| crystal | symmetry | system | theory | remark | result | expt. |
|---|---|---|---|---|---|---|
| Mg4H2O5 | P-3m1 | - | LDA | - | hole conductivity effective mass (directional harmonic mean) 1.057 mₑ | - |
| spinel cadmium aluminum selenide | - | - | r2SCANh | - | computed width of the largest electronic gap close to E_F 2.695 eV; computed occupied-unoccupied gap 2.695 eV | CdAl2Se4 (I-4): band gap = 3.07 eV (single crystal, 85 K, transmittance and reflectance) |
| boron nitride (BN) | Fmm2 | 2D form, number of layers: 3 | rSCAN | - | E_vac − E_VBM 5.99 eV | - |
| Heusler AlRu2Ti | Fm-3m | Mn_{Ti} center, 1 out of 8 | vdW-DF-cx | doubtful | density of states within about 0.4 eV of the Fermi energy 0.685 states/eV per atom; DOS spin polarization near E_F 0.93 % | - |
| ordered Zr0.25Ti0.75N | Pm-3m | Zr_{Ti}⁰ center, 32-atom cell, μ_i = μ_i(pure element) | r²SCAN | - | ΔE_f 0.06 eV | - |
| GeSi2O6 | C2 | Ag substituting for Si, 1 in 8 | GGA-PBE | - | computed width of the largest electronic gap close to E_F 2.456 eV; computed occupied-unoccupied gap 0.022 eV | - |
| hexagonal ReB2 | P63/mmc | Cr substituting for Re, 1 in 8 | r²SCAN | - | cell length a 2.890 Å; unit-cell edge length c 7.452 Å; mean distance between the dopant and its 8 nearest neighbours 2.210 Å; relative change in mean atomic volume -1.371 % | - |
| Ga3PAsSb | P3m1 | - | GGA-PBEsol | doubtful | elastic stiffness coefficient c44 34.28 GPa; Hill-averaged Poisson ratio 0.258; empirically predicted hardness H_V 5.677 GPa; longitudinal sound velocity v_l (polycrystalline) 4.751 km s⁻¹; shear sound speed (polycrystalline) 2.714 km s⁻¹; θ_D from elastic constants 312.6 K | - |
| titanium chromium nitride (Ti3Cr2N5) | R-3m | - | MACE-MPA-0 (machine-learned potential) | not the ground state | bulk elastic modulus 225 GPa | - |
| chalcopyrite copper gallium diselenide | - | v_{Cu}⁰ center, 32-atom simulation cell | GGA-PBE | - | mean outward relaxation of the nearest neighbours around the defect -0.102 Å; largest displacement of a host atom 0.108 Å | - |
| tantalum molybdenum selenide (TaMoSe4) | Cm | 2D form, number of layers: 2 | LDA | - | density of states within about 0.2 eV of the Fermi energy 0.601 states/eV per atom | - |
| TiO2(B) | C2/m | - | GFN1-xTB (tight binding) | - | computed width of the largest electronic gap close to E_F 2.087 eV; computed occupied-unoccupied gap 2.087 eV | band gap = 3.0 eV (TiO2 (B), n-type) |
| LiAlBr4 | Cmmm | neutral Li-on-Al antisite, 48-atom cell, from the pure elements | GGA-PBEsol | - | ΔE_f 2.41 eV | - |
| alpha-molybdenum ditelluride | - | Te_{i}⁰ center, 24-atom supercell, Mo-rich conditions | PET-OMAD-S (machine-learned potential) | doubtful: it includes the strain energy of another functional's geometry | ΔE_f 3.28 eV | - |
| barium nickel sulfide (BaNiS2) | P4/nmm | - | GGA-PBEsol | - | density of states within about 0.4 eV of the Fermi energy 0.550 states/eV per atom | - |
| Zn4Si3GeN8 | P1 | - | LDA | - | mass density 5.349 g/cm3; mean NN distance 1.811 Å; cell length a 5.032 Å; lattice constant b 5.255 Å; unit-cell edge length c 6.228 Å; average distance from Ge to its 4 nearest neighbors 1.842 Å | - |